First-principles data

crystal, space group, lab value, method, E_f [eV per atom]
MnZrO4, P2/c, -, r2SCAN+U, -2.79
K3TcO5, P3121, -, DFT (r2SCAN), -1.81
Sr2CdO2I2, P21/c, -, r2SCAN+rVV10, -2.10
ZrPt7Si2, I4/mmm, -, DFT (r2SCAN), -0.94
Bi2Ti3(PO4)6, R3, -, DFT (r2SCAN), -2.48
Ta5Nb, Cmmm, -, DFT (r2SCAN), 0.00
Y2Rh3IrSi4, P-4m2, -, DFT (r2SCAN), -1.13
Sr2Pd4Ge3As, P-4m2, -, DFT (r2SCAN), -0.74
Ba2BiCuO6, I4/mmm, -, DFT (r2SCAN), -1.77
TiMnRuGe, I-4m2, -, DFT (r2SCAN), -0.45
Mg2Pt3Al5, Cmc21, -, DFT (r2SCAN), -0.80
Co2TiSn, P63/mmc, "Co2TiSn (Fm-3m): formation enthalpy = -154 kJ/mol, or -0.398 eV/atom (powder, 298 K, high-temperature direct synthesis calorimetry)", DFT (r2SCAN), -0.25
Ti4PdZn3, Pmma, -, DFT (r2SCAN), -0.31
TlCaUBr6, P-31c, -, r2SCAN+U, -1.79
CaZn2Sn2, P21/m, -, DFT (r2SCAN), -0.32
CaAg4Ga, F-43m, -, DFT (r2SCAN), -0.12
Na4BaSi2Se6, C2, -, r2SCAN+rVV10, -1.27
Hf4InC2P, P-6m2, -, DFT (r2SCAN), -1.01
Ba6PoSe5, C2/m, -, r2SCAN+rVV10, -2.29
Ni3Te4, Fd-3m, -, DFT (r2SCAN), -0.22
Cs4US5, I4, -, r2SCAN+rVV10, -1.46
LaPd3Bi3, P63/m, -, r2SCAN+rVV10, -0.56
TbYO2(OH)2, Pm, -, DFT (r2SCAN), -2.87
BaCaWF7, P21/c, -, r2SCAN+U, -3.53